Simulation summary

[r2SCAN] Cd₂AuAg₃O₈ (P1̄, No. 2), biaxially strained by -3.6% in the (010) plane: distance from silver to the furthest atom in its first coordination sphere = 2.019 Å, lattice strain perpendicular to the (010) planes = 3.903 %
[r2SCAN] Ni9GeSb2 (P4/mmm), -1% uniaxial strain along [001]: near-Fermi-level density of states (DOS, window half-width ≈ 0.4 eV) = 0.681 states/eV per atom, ΔE vs. the undeformed cell = 0.678 meV atom⁻¹, uniaxial normal stress (compression negative) = -1.774 GPa
[PBEsol] ReCoS₄ (Cmmm, No. 65): average volume per atom = 16.2 Å³ per atom
[PBEsol] Zn₄S₂SeTe (I4̄2m, No. 121): hole conductivity effective mass (directional harmonic mean) = 0.262 m_0
[rVV10] C₄H₈N₁₀O₈ (P1̄, No. 2), pressurized to 3 GPa: average volume per atom = 8.7 Å³ per atom; vs expt.: C4H8N10O8 (P-1) at ambient pressure: volume = 9.79 Å³/atom (296 K, diffraction)
[r²SCAN50] double perovskite TbKCs₂Cl₆: theoretical band gap = 9.40 eV
[HSE06] PbCu₂BeTe₄ (Ama2, No. 40): theoretical band gap = 0.00 eV
[r2SCAN] HfCu₂Cs₂Se₄ (C2, No. 5): average volume per atom = 29.0 Å³ per atom
[HSE06] Cu₂Pd₃ (R3̄m, No. 166): average volume per atom = 13.9 Å³ per atom
[r2SCAN] Sn₄Pd (Ccce, No. 68), biaxially strained by +2% in the (001) plane: distance from tin to the furthest atom in its first coordination sphere = 2.826 Å, lattice strain perpendicular to the (001) planes = -2.726 %
[PBEsol+D3(BJ)] Zn₂HgSnS₄ (I4̄2m, No. 121): theoretical direct gap E_g,dir = 1.474 eV
[r2SCAN] Al₃Ni₂Ru₄Ti₃ (P3̄m1, No. 164), ordered, space group P3̄m1, 33% unlike pairs: formation energy = -0.82 eV per atom